First-principles data

At the PET-OMat-S (machine-learned potential) level, hexagonal ScTlS2 in P63/mmc (+2.4% biaxial strain in the (10-10) plane) shows a cell volume per atom of 24 Å³ per atom.
According to GGA-PBE, orthorhombic ordered Nb0.5Ta0.5TiGe2 in Pmmm (at 16 GPa) has a cell volume per atom of 15 Å³ per atom.
According to DFT-LDA, CsCl-type VRu (+2% biaxial strain in the (001) plane) has a cell volume per atom of 13 Å³ per atom. Measurements on unstrained VRu (Pm-3m) find a volume of 13.50 Å³/atom (diffraction).
According to r²SCAN, CuAu-ordered CuInS2 (+2% uniaxial strain along [100]) has a cell volume per atom of 21 Å³ per atom. Experimentally, unstrained CuInS2 (I-42d) has a volume of 21.04 Å³/atom (diffraction).
At the GGA-PBE level, Co2Pt2PdNi in C2/m (at 1.5 GPa) shows a cell volume per atom of 13 Å³ per atom.
At the GGA-PBE level, PtCo3GeSi3 in Pm shows a cell volume per atom of 13 Å³ per atom.
According to r²SCAN, orthorhombic ordered Ta0.5Nb0.5As0.25P0.75 in Pmm2 (+2.4% uniaxial strain along [100]) has a cell volume per atom of 16 Å³ per atom.
According to GGA-PBE, LiPtF6 in R-3 (+0.75% biaxial strain in the (0001) plane) has a cell volume per atom of 13 Å³ per atom.